* Cd4Te3Se [P-43m, no. 215], (001)-plane biaxial strain: +1.6%: bond-order (force field) mean atomic volume 32.8 Å^3/atom
* C2H6Hg [P2_1/c, no. 14], at p = 0.5 GPa: HSE06+D3 mean atomic volume 10.6 Å^3/atom
* HfCuSn [P6_3/mmc, no. 194]: PET-OMat-S (machine-learned potential) mean atomic volume 18.5 Å^3/atom
* VTi2Si3C6 [P3m1, no. 156], at p = 6 GPa: PET-OMat-S (machine-learned potential) mean atomic volume 11.3 Å^3/atom
* GaB3N4 [Imm2, no. 44], at p = 4 GPa: PET-OMAD-S+D3(BJ) (machine-learned potential) mean atomic volume 9.4 Å^3/atom
* H4SnNCl3 [R3, no. 146]: r²SCAN mean atomic volume 20.0 Å^3/atom
* CsRb2RhO4 [I-4m2], -1% uniaxial strain along [001]: HSE mean atomic volume 21.0 Å^3/atom
* Mg2HgMnTe4 [P3m1, no. 156]: r²SCAN (remark: not the ground state) mean atomic volume 33.8 Å^3/atom
* BeCu2HfTe4 [I-4, no. 82]: PET-MAD-S 1.6 (machine-learned potential) mean atomic volume 27.1 Å^3/atom
* V2TaC2 [C2/c]: r2SCAN+D3(BJ)-ATM mean atomic volume 11.0 Å^3/atom
* Cu5Ag4 [I4/m]: SevenNet-l3i5 (machine-learned potential) mean atomic volume 14.7 Å^3/atom
* Li2MoTe4 [I-42m], at 3 GPa: rev-vdW-DF2 mean atomic volume 27.5 Å^3/atom
* Mo3Pt5 [Pmm2, no. 25]: PET-OMat-S (machine-learned potential) mean atomic volume 15.5 Å^3/atom
* Ni2CoAl3 [Cmmm, no. 65]: SevenNet-0 (machine-learned potential) mean atomic volume 11.9 Å^3/atom
* VRh3 [Pm-3m], -0.8% biaxial strain in the (001) plane: GGA-PBEsol mean atomic volume 13.1 Å^3/atom [lab value: unstrained VRh3 (Pm-3m): volume 13.55 Å³/atom (diffraction)]
* Br [Cmce, no. 64], at p = 2 GPa: LDA mean atomic volume 25.2 Å^3/atom [lab value: Br (Cmce) at ambient pressure: volume 32.57 Å³/atom (123 K, diffraction)]
* Pb4Zn4Se7Te [P3m1]: PET-OMat-S (machine-learned potential) mean atomic volume 31.4 Å^3/atom
* Sb8Se5STe6 [Cm, no. 8]: rev-vdW-DF2 mean atomic volume 29.5 Å^3/atom
* GeS [Imm2]: rev-vdW-DF2 mean atomic volume 22.7 Å^3/atom [lab value: GeS (Pnma): volume 20.54 Å³/atom (diffraction)]
* CdBi2S4 [R-3m], +0.75% uniaxial strain along [1-100]: MACE-MPA-0+D3(BJ) (machine-learned potential) mean atomic volume 24.2 Å^3/atom
* Al2SbP [I-42d, no. 122], at p = 2 GPa: PET-OMat-S+D3(BJ) (machine-learned potential) mean atomic volume 24.7 Å^3/atom
* Ca2Ir3As4 [P4mm], -1.5% uniaxial strain along [001]: r²SCAN mean atomic volume 19.0 Å^3/atom
* CrPt12 [Im-3]: GGA-PBEsol (remark: not the ground state) mean atomic volume 15.2 Å^3/atom
* Cd4Sb2Se [I4/mmm, no. 139]: HSE mean atomic volume 29.7 Å^3/atom
* L12-ordered CoPt3, (110)-plane biaxial strain: +2%: r²SCAN (remark: doubtful: the cells may be in different spin or electronic states, so their differences needn't come from the stated change) mean atomic volume 14.8 Å^3/atom [lab value: unstrained CoPt3 (Pm-3m): volume 14.06 Å³/atom (diffraction)]
* NiCr2SnO6 [R3, no. 146], (11-20)-plane biaxial strain: +0.75%: r²SCAN mean atomic volume 10.5 Å^3/atom
* Ru3CuAl6 [P3m1, no. 156]: r²SCAN mean atomic volume 15.3 Å^3/atom
* Ti2Zr2O [P4/mmm, no. 123], (110)-plane biaxial strain: -0.8%: GGA-PBEsol mean atomic volume 16.0 Å^3/atom
* PbTe [Pm-3m, no. 221], at p = 4.5 GPa: GFN1-xTB (tight binding) mean atomic volume 24.6 Å^3/atom [lab value: PbTe (Fm-3m) at ambient pressure: volume 33.60 Å³/atom (diffraction)]
* PdPt3Sn8 [Pm-3m]: GGA-PBEsol mean atomic volume 22.5 Å^3/atom
* SnCdSe2 [P3m1, no. 156]: rev-vdW-DF2 mean atomic volume 31.2 Å^3/atom
* RbMgCrCl6 [P312, no. 149], FM: r²SCAN mean atomic volume 28.1 Å^3/atom